First-principles data

rVV10 run on tetragonal MnCoS2 [P-4m2, no. 115] finished: incompressibility = 50 GPa
r²SCAN run on cubic HfCo4Pt [F-43m, no. 216] finished: D(E) averaged from about 0.2 eV below to about 0.2 eV above EF = 1.176 states/eV per atom, DOS spin polarization near EF = -61.68 %, highest spin magnetic moment among all atomic sites = 1.853 μ_B
r²SCAN run on orthorhombic Ti4Pt4Sn3Si [Pmm2, no. 25] (remark: doubtful) finished: me* = 0.62 m0
MS1 run on rhombohedral Sr2LaTaO6 [R-3, no. 148] finished: me* = 0.77 m0
GGA-PBEsol run on monoclinic Ga2Al2As3Sb [C2, no. 5] finished: lowest q = 0 optical phonon frequency ν_opt (minus sign if imaginary) = 71.68 1/cm
GGA-PBEsol run on trigonal Cd2Hg2SeTe3 [P3m1, no. 156] finished: isotropic shear modulus μ (Hill approximation) = 13.32 GPa, Hill-averaged Young's modulus = 36.21 GPa, C11 = 61.48 GPa, C12 = 36.53 GPa, C13 = 29.32 GPa, C33 = 73.06 GPa
GGA-PBEsol run on tetragonal LaY2Ga [P4/mmm, no. 123] finished: elastic-constant Debye temperature TD = 243.5 K
PET-OMAD-S (machine-learned potential) run on cubic MgPd2Al [Fm-3m, no. 225] finished: incompressibility = 127 GPa
vdW-DF2 run on cubic PtRuAl2 [Fm-3m, no. 225] finished: D(E) averaged from about 0.2 eV below to about 0.2 eV above EF = 0.390 states/eV per atom, ⟨vF⟩ = 4.074 10⁵ m/s
rSCAN run on TaMoAs2 [Imm2], +2% biaxial strain in the (100) plane, other dimensions held finished: D(E) averaged from about 0.2 eV below to about 0.2 eV above EF = 0.361 states/eV per atom, ⟨vF⟩ = 4.597 10⁵ m/s, E_strained − E_unstrained = 16.78 meV per atom, mean in-plane stress (negative in compression) = 7.810 GPa
SCAN run on tetragonal LaGe2Al2 [I4/mmm, no. 139] finished: theoretical energy gap = 0.00 eV [experiment: LaGe2Al2 (P-3m1): band gap 0 eV (a metal, no gap)]
GW (G0W0@r2SCAN) run on trigonal CsYHgBr6 [P312, no. 149], external pressure of 1 GPa finished: theoretical minimum vertical band gap = 4.112 eV
GGA-PBEsol run on trigonal ZrHfMo [P3m1, no. 156] (remark: doubtful) finished: ⟨vF⟩ = 3.338 10⁵ m/s
M06 run on γ-silicon nitride [Fd-3m, no. 227], +2.4% [001] uniaxial strain, lateral dimensions fixed finished: theoretical minimum vertical band gap = 5.512 eV [experiment: unstrained Si3N4 (c (cubic), Fd-3m): band gap 4.8 eV]
r²SCAN run on 3C-SiC [F-43m], +1.5% biaxial strain in the (110) plane, other dimensions held finished: mean distance to the closest neighbouring atom = 1.899 Å, shortest Si–neighbor distance in the first coordination shell = 1.899 Å, largest Si–ligand distance in the first coordination shell = 1.912 Å
HSE06 run on monoclinic CdHg2ZnS4 [Cm, no. 8], [100] axis strained uniaxially by -1.5% (remark: without LO-TO splitting) finished: top zone-centre optical mode = 315 1/cm
GGA-PBEsol run on monoclinic Ga5P3As2 [Cm, no. 8], external pressure of 3 GPa finished: volume per atom = 20.3 Å^3/atom
SevenNet-l3i5 (machine-learned potential) run on SrMgZnSi2 [I-4m2] finished: C44 = 22.24 GPa, Poisson's ratio (Hill) = 0.318, isotropic aggregate VP = 4.622 km/s, shear sound speed (polycrystalline) = 2.389 km/s, elastic-constant Debye temperature TD = 289.9 K
MS-B86bl run on cubic Ga3AlN4 [P-43m, no. 215], ε_biax = +2.4% in the (001) plane, all other strains zero finished: E_strained − E_unstrained = 14.00 meV per atom, mean in-plane stress (negative in compression) = 9.105 GPa
WC run on 4H-germanium [P6_3/mmc, no. 194], P63/mmc before relaxation (remark: doubtful: it includes the strain energy of another functional's geometry) finished: total energy with respect to the diamond structure = 11.70 meV per atom
r²SCAN run on tetragonal YTi2Ge2 [I4/mmm, no. 139] finished: D(E) averaged from about 0.2 eV below to about 0.2 eV above EF = 0.853 states/eV per atom, isotropically averaged Drude plasma energy = 3.724 eV, intraband plasma energy for polarisation parallel to the basal plane = 3.426 eV, product of resistivity and electron mean free path, averaged over directions = 13.62 10⁻¹⁶ Ω m², resistivity–mean free path product in the basal plane = 14.10 10⁻¹⁶ Ω m², out-of-plane (c-axis) ρλ product = 12.76 10⁻¹⁶ Ω m²
rVV10 run on tetragonal NiPtAl2 [P4/mmm, no. 123], [001] axis strained uniaxially by +1.6% finished: lowest q = 0 optical phonon frequency ν_opt (minus sign if imaginary) = 89.57 1/cm
LDA run on rhombohedral CdAlBiTe [R3m, no. 160] (remark: doubtful: the gap is so narrow that the bands may be crossed or inverted) finished: theoretical minimum vertical band gap = 0.045 eV
HISS run on Cd2Hg2S3Te [Pc] finished: volume per atom = 27.4 Å^3/atom